First-principles data

formula; symmetry; case; method; remark; result; measured
Nb2MnB2; P4/mbm; -; r²SCAN; doubtful: it includes the strain energy of another functional's geometry; enthalpy of formation -0.62 eV per atom; -
orthorhombic GeSiO4; Cmmm, no. 65; -; GW (G0W0@LDA); -; theoretical energy gap 5.02 eV; -
rhombohedral ZnBaF4; R-3m, no. 166; -; GGA-PBEsol; -; enthalpy of formation -2.88 eV per atom; -
tetragonal In2LuGe; P4/mmm, no. 123; -; PET-MAD-S 1.6 (machine-learned potential); -; V/N 21.9 A^3/atom; -
rhombohedral NbHfCN; R3m, no. 160; +4.5% biaxial strain in the (0001) plane; GGA-PBEsol; -; lattice strain perpendicular to the (0001) planes -3.290 %; -
In3GaTe4; I422; +3% biaxial strain in the (110) plane; DFT-LDA; doubtful: the gap is so narrow that the bands may be crossed or inverted; theoretical energy gap 0.04 eV; -
AgFeO2; Cmcm; -; r²SCAN+rVV10; -; total magnetic moment per atom 0.00 μ_B/atom; -
SnO; Pmn21; -1.2% biaxial strain in the (010) plane; HSE06@PBE; -; theoretical energy gap 2.20 eV; unstrained SnO (P4/nmm): band gap 0.7 eV
trigonal GaInSb2; P3m1, no. 156; -1% biaxial strain in the (0001) plane; WC; -; min. optical phonon freq. at Γ (imag. as negative) 29.74 cm^-1; -
trigonal AlGaP2; P3m1, no. 156; -; GLLB-SC; -; harmonic mean of the directional hole effective masses 0.368 m_e; -
monoclinic Cu2Au3Pd2Si3; P2/m, no. 10; -1.6% uniaxial strain along [010]; MACE-MPA-0 (machine-learned potential); -; "energy difference ΔE with respect to the unstrained lattice 0.947 meV atom⁻¹; stress along the uniaxial loading direction (positive for tension) -1.284 GPa"; -
tetragonal CrTiN2; P4/mmm, no. 123; -; GGA-PBEsol; -; theoretical energy gap 0.00 eV; -
MoSSe; -; isolated sheet, +2% biaxial strain in its plane; HSE06@PBE; doubtful; IP 5.58 eV; -
rhombohedral Ti7CN6; R-3m, no. 166; +2.4% uniaxial strain along [0001]; GGA-PBE; -; "DOS within ~0.4 eV of E_F 0.410 states/eV per atom; energy difference ΔE with respect to the unstrained lattice 6.914 meV atom⁻¹; stress along the uniaxial loading direction (positive for tension) 9.763 GPa"; -
Co; Fm-3m; -; DFT-LDA; doubtful; "DOS within ~0.2 eV of E_F 1.110 states/eV per atom; spin polarisation in the vicinity of the Fermi level -70.62 %; G_H 132.0 GPa; Hill Young's modulus E_H 343.0 GPa; stiffness matrix element C11 390.6 GPa; stiffness matrix element C12 232.0 GPa"; "Young's modulus 199.7 GPa (β (fcc), 298 K), C11 225 GPa (298 K), C12 160 GPa (298 K); Co (P63/mmc): shear modulus 76.3 GPa"
TiS2; P-3m1; +3% biaxial strain in the (0001) plane; LDA (VWN); doubtful; DOS within ~0.2 eV of E_F 0.174 states/eV per atom; -